We ran HSE06 on cubic La2O3 and found that its electronic contribution to the dielectric constant is 3.72, its lowest zone-centre optical mode frequency is 79 cm-1 and its maximum zone-center phonon frequency with LO-TO splitting is 548 cm-1. As measured, La2O3 (P-3m1) has an electronic permittivity of 4 (refractive index squared).
We ran r2SCAN on Mg3In28CrN32 (P3m1) and found that its electronic contribution to the dielectric constant is 8.41, its lowest zone-centre optical mode frequency is 56 cm-1 and its maximum zone-center phonon frequency with LO-TO splitting is 811 cm-1.
When Y2MgZrO6 (P21/c) is calculated with r2SCAN, the electronic contribution to the dielectric constant is 4.09, the lowest zone-centre optical mode frequency is 90 cm-1 and the maximum zone-center phonon frequency with LO-TO splitting is 695 cm-1.
We ran HSE06, on the structure from r2SCAN on SrIr2O6 (P-31m) and found that its electronic contribution to the dielectric constant is 9.17.
When Sr7ZnMn16F48 (P31m) is calculated with HSE06, the electronic contribution to the dielectric constant is 2.08.
When Zn10Ti19O48 (C2) is calculated with HSE06, the electronic contribution to the dielectric constant is 4.53, the lowest zone-centre optical mode frequency is 54 cm-1 and the maximum zone-center phonon frequency with LO-TO splitting is 855 cm-1.
We ran r2SCAN on Y2ZrO5 (Cmcm) and found that its electronic contribution to the dielectric constant is 3.64, its lowest zone-centre optical mode frequency is 94 cm-1 and its maximum zone-center phonon frequency with LO-TO splitting is 770 cm-1.
We ran HSE06 on Sr3Al3TaSi2O14 (P321) and found that its electronic contribution to the dielectric constant is 2.94, its lowest zone-centre optical mode frequency is 75 cm-1 and its maximum zone-center phonon frequency with LO-TO splitting is 1058 cm-1.
When Mg2GeO4 (P4122) is calculated with HSE06, the electronic contribution to the dielectric constant is 3.06, the lowest zone-centre optical mode frequency is 145 cm-1 and the maximum zone-center phonon frequency with LO-TO splitting is 777 cm-1.
We ran r2SCAN+U on Tl4WO5 (I4) and found that its electronic contribution to the dielectric constant is 6.95, its lowest zone-centre optical mode frequency is 40 cm-1 and its maximum zone-center phonon frequency with LO-TO splitting is 763 cm-1.
When M'-YTaO4 is calculated with r2SCAN, the electronic contribution to the dielectric constant is 4.30, the lowest zone-centre optical mode frequency is 119 cm-1 and the maximum zone-center phonon frequency with LO-TO splitting is 828 cm-1.
When Pb2ZnSi2O7 (Fddd) is calculated with r2SCAN, the electronic contribution to the dielectric constant is 3.76, the lowest zone-centre optical mode frequency is 21 cm-1 and the maximum zone-center phonon frequency with LO-TO splitting is 1060 cm-1.
We ran HSE06 on Zn4Ga3Al5O16 (R32) and found that its electronic contribution to the dielectric constant is 3.34, its lowest zone-centre optical mode frequency is 133 cm-1 and its maximum zone-center phonon frequency with LO-TO splitting is 787 cm-1.
When Mg6CoO7 (R-3) is calculated with HSE06, the electronic contribution to the dielectric constant is 3.19, the lowest zone-centre optical mode frequency is 224 cm-1 and the maximum zone-center phonon frequency with LO-TO splitting is 703 cm-1.
When GaNbO4 (C2/m) is calculated with HSE06, the electronic contribution to the dielectric constant is 3.95, the lowest zone-centre optical mode frequency is 112 cm-1 and the maximum zone-center phonon frequency with LO-TO splitting is 1043 cm-1.
We ran r2SCAN on La2WO6 (P212121) and found that its electronic contribution to the dielectric constant is 4.29, its lowest zone-centre optical mode frequency is 39 cm-1 and its maximum zone-center phonon frequency with LO-TO splitting is 851 cm-1.
When Ca16La7Sb8AsO48 (P1) is calculated with r2SCANh, the electronic contribution to the dielectric constant is 3.65, the lowest zone-centre optical mode frequency is 35 cm-1 and the maximum zone-center phonon frequency with LO-TO splitting is 743 cm-1.
We ran HSE06 on ThHf2O6 (Pbcn) and found that its electronic contribution to the dielectric constant is 4.13, its lowest zone-centre optical mode frequency is 62 cm-1 and its maximum zone-center phonon frequency with LO-TO splitting is 772 cm-1.
When YPaO4 (C2/m) is calculated with r2SCAN, the electronic contribution to the dielectric constant is 4.98, the lowest zone-centre optical mode frequency is 85 cm-1 and the maximum zone-center phonon frequency with LO-TO splitting is 658 cm-1.
We ran r2SCAN on AcInO3 (Pnma) and found that its electronic contribution to the dielectric constant is 4.39, its lowest zone-centre optical mode frequency is 63 cm-1 and its maximum zone-center phonon frequency with LO-TO splitting is 620 cm-1.
We ran r2SCAN on orthorhombic LaTaO4 and found that its electronic contribution to the dielectric constant is 4.69, its lowest zone-centre optical mode frequency is 54 cm-1, its maximum zone-center phonon frequency with LO-TO splitting is 851 cm-1 and its average frequency ω_avg of the polar lattice vibrations is 120 cm-1. As measured, LaTaO4 (monoclinic P21/c) has an electronic permittivity of 4.63 (ceramic, 300 K, infrared reflectivity fit).
When BaPa2O6 (P-31m) is calculated with r2SCAN, the electronic contribution to the dielectric constant is 3.72, the lowest zone-centre optical mode frequency is 74 cm-1 and the maximum zone-center phonon frequency with LO-TO splitting is 667 cm-1.
When Y3Ta7O22 (P321) is calculated with HSE06, the electronic contribution to the dielectric constant is 4.20, the lowest zone-centre optical mode frequency is 40 cm-1 and the maximum zone-center phonon frequency with LO-TO splitting is 926 cm-1.